First-principles data

crystal, symmetry, system, functional, result, experimental value
K2NiF4-type Ba2O4Sn, -, -, DFT (PBEsol), V/N 16.2 Å^3/atom, volume = 16.17 Å³/atom (diffraction)
ClRhTe, "C2/m, #12", -, rev-vdW-DF2, reciprocal of the direction-averaged inverse hole effective mass 1.009 m_0, -
HfRh4SiZn2, "P4/mmm, #123", -, MACE-MPA-0 (machine-learned potential), lowest zone-centre optic mode frequency (negative when imaginary) 104.2 cm^-1, -
BeCd3Se2Te2, "Pmm2, #25", using the BeHg3Se2Te2 cell parameters, hybrid DFT (HSE06), computed min. direct gap 1.466 eV; median of the energy distribution of optical transitions 5.494 eV, -
O9Si4Sn, "C2, #5", at 4.5 gigapascals, r2SCAN0, computed min. direct gap 5.340 eV, -
Pb3SnSe4, C2/m, -, MS0, V/N 28.6 Å^3/atom, -
GeMn2Se4, "I-42m, #121", "under uniaxial strain of -2.4% in the [001] direction, other dimensions fixed", hybrid DFT (HSE06), computed bandgap 1.96 eV, -
NbNiPt, "Pma2, #28", -, MACE-MPA-0 (machine-learned potential), E_f -0.31 eV atom⁻¹, -
Mn2NbTe6, "C2/m, #12", -, optB88-vdW, "near-Fermi-level density of states (DOS, window half-width ≈ 0.2 eV) 0.502 states/eV per atom; spin polarisation of the electronic states near the Fermi level -37.35 %; largest on-site spin moment 2.565 μ_B", -
BaBr6Ge, "Fm-3m, #225", -, PET-MAD-S 1.6 (machine-learned potential), V/N 44.7 Å^3/atom, -
Cr3Ge2Nb3, "R32, #155", -, PET-OMat-S (machine-learned potential), bulk modulus K 185 GPa, -
Al3Cu3MoNb, "Pmm2, #25", -, DFT (r2SCAN), lattice parameter a 3.795 Å; lattice parameter b 3.908 Å; lattice constant c 7.668 Å; density 6.722 g cm⁻³; average distance from each atom to its closest neighbor 2.623 Å; minimum distance from Al to its nearest neighbors 2.552 Å, -